At the DFT (r2SCAN) level, AlCuHg<sub>2</sub>S<sub>4</sub> (I-42m) shows a formation energy of -0.6 eV atom⁻¹.
According to RPBE, a (0 1 0)-oriented NPtTi<sub>2</sub> surface (Cmcm) (slab: large) has an E<sub>ads</sub>(F) from RPBE of -0.978 eV.
At the RPBE level, Ag<sub>3</sub>InLi (P2<sub>1</sub>/m) (remark: relaxed again to a volume 8% larger than its try's) shows a DFT-RPBE adsorption energy of OH relative to that of OOH of -3.451 eV.
At the r2SCAN+rVV10 level, MnNb<sub>3</sub>Se<sub>8</sub> (P6<sub>3</sub>/mmc) shows a computed direct gap E<sub>g</sub>^dir of 0.32 eV.
As measured, Sr3(PO4)2 (R-3m) has a volume of 12.76 Å³/atom (diffraction). At the r2SCAN+rVV10 level, palmierite-type strontium phosphate shows an average volume per atom of 13 A^3/atom.
At the DFT (r2SCAN) level, B<sub>16</sub>CrSc<sub>7</sub> (P6/mmm) shows a formation energy of -0.8 eV atom⁻¹.
According to DFT (r2SCAN), Ge<sub>3</sub>La<sub>5</sub> (P6<sub>3</sub>/mcm) has an average volume per atom of 31 A^3/atom.
According to DFT (r2SCAN), a (1 3 1)-oriented Cu<sub>4</sub>GaY surface (Cmmm) has a surface energy γ of 1.5 J m-2.
According to PET-MAD, by classical dynamics at 300 K, As<sub>2</sub>TeY<sub>3</sub> (P-3m1) (temperature: 1200) has a linear CTE at 300 K (MD, universal potential) of 11.3 ×10⁻⁶ K⁻¹.
At the DFT (r2SCAN) level, NiIr16Si15 (Cm) (remark: the magnetic order is undecided) shows a magnetic moment per atom of 0.0 μ_B/atom.
At the r2SCAN+U level, calcite-type vanadium borate (R-3c) shows a Gibbs free energy of OH adsorption of 0.32 eV, an OER overpotential of 1.57 V, a free energy change from *OH to *O of 0.61 eV and an absolute deviation of the OH* → O* reaction free energy from 1.6 eV of 0.99 eV.
At the r2SCAN, with the LDA for the positron level, Mn2Ni (Immm) (vacancy: Ni) shows a lifetime of delocalized positrons in the perfect lattice of 113 ps.
At the DFT (r2SCAN) level, H<sub>4</sub>LiNa<sub>2</sub>Rh (Cmcm) shows a magnetic moment per atom of 0.0 μ_B/atom.
According to DFT (r2SCAN), a carbon interstitial defect (C<sub>i</sub>) in PZT 50/50 (P4mm) has a C–host binding energy for a single guest atom of -4.75 eV, a ΔV on adding one C atom of 8.5 Å3 and a change in total magnetization of the cell upon insertion of one C atom of 0.00 μB.
At the DFT (r2SCAN) level, a neutral Bi vacancy in Bi3GaS6 (Cmc21) (Bi-rich) shows a ΔE<sub>f</sub> of 2.5 eV.
At the r2SCAN+rVV10 level, a (1 1 -1)-oriented CSe<sub>48</sub>Si<sub>23</sub> surface (C2) shows a surface energy γ of 0.1 J m-2.
According to DFT (r2SCAN), a (1 1 1)-oriented GdSn<sub>3</sub> surface (Pm-3m) has an adsorption energy of intact H<sub>2</sub>O (r²SCAN) of -0.79 eV.
At the DFT (r2SCAN) level, a (1 1 1)-oriented Ag<sub>3</sub>HfNaS<sub>4</sub> surface (P-43m) shows a surface energy γ of 0.5 J m-2.
According to DFT (r2SCAN), Hf<sub>20</sub>Ir<sub>11</sub> (Amm2) (no spin) has a computed band gap of 0.0 eV.
According to HSE06 (on a learned potential's structures, which DFT didn't relax again where its forces were small, with any size correction from that potential's own relaxations, and in HSE06's lattice), scheelite strontium tungstate has a HSE06 diffusion barrier for interstitial copper along the most favourable path of 0.89 eV.
According to DFT (r2SCAN), Ca<sub>23</sub>Hf<sub>4</sub>O<sub>32</sub>Ta (Cmmm) has a magnetic moment per atom of 0.0 μ_B/atom.
At the DFT (r2SCAN) level, orthorhombic MgGeN2 (Pna21) shows a formation energy of -0.7 eV atom⁻¹.
According to DFT (r2SCAN), FeGe<sub>3</sub>Hf<sub>3</sub> (C2/m) has an average volume per atom of 17 A^3/atom.
According to r2SCAN+rVV10, La<sub>5</sub>Se<sub>4</sub>Sn (I4/m) has a formation energy of -2.0 eV atom⁻¹.
At the hybrid DFT (HSE06) level, CuRhSnS4 (Imma) shows an E<sub>form</sub> of the lowest-energy stoichiometric antisite pair of -0.06 eV.
At the DFT (r2SCAN) level, NTeZr<sub>2</sub> (P6<sub>3</sub>/mmc) shows an average volume per atom of 18 A^3/atom.
According to DFT (r2SCAN), the (021) surface of BaPd3Au2 (Cmmm) has a surface energy γ of 1.1 J m-2.
At the the study of adsorption in HSE06 (starting from r2SCAN+rVV10's structures) level, a (1 0 0)-oriented Cd<sub>2</sub>GeP<sub>4</sub>Sn surface (I-4) shows a CO adsorption energy (HSE06) of -0.42 eV.
At the HSE06, as a correction to r2SCAN+rVV10 level, a (1 0 0)-oriented orthorhombic calcium titanate surface (Pnma) (remark: about 0.3 eV less on a face of like energy) shows an IP_HSE06 of 7.56 eV and a depth of the HSE06 conduction band minimum below the vacuum level of 3.62 eV.
At the DFT (r2SCAN) level, a (1 0 1)-oriented BBe<sub>15</sub>P<sub>32</sub>Sn<sub>16</sub> surface (P-4) shows a surface energy γ of 0.9 J m-2.
According to DFT (r2SCAN), La<sub>2</sub>N<sub>2</sub>S (C2/c) has a formation energy of -1.8 eV atom⁻¹.
At the DFT (r2SCAN) level, NPt<sub>2</sub>Zr<sub>4</sub> (Fd-3m) shows a density of 10.43 g cm⁻³, an energy above the lowest-energy combination of other phases of 1 meV per atom, a cohesive energy of 6.86 eV atom⁻¹ and a DOS at the Fermi level of 0.20 per eV per atom.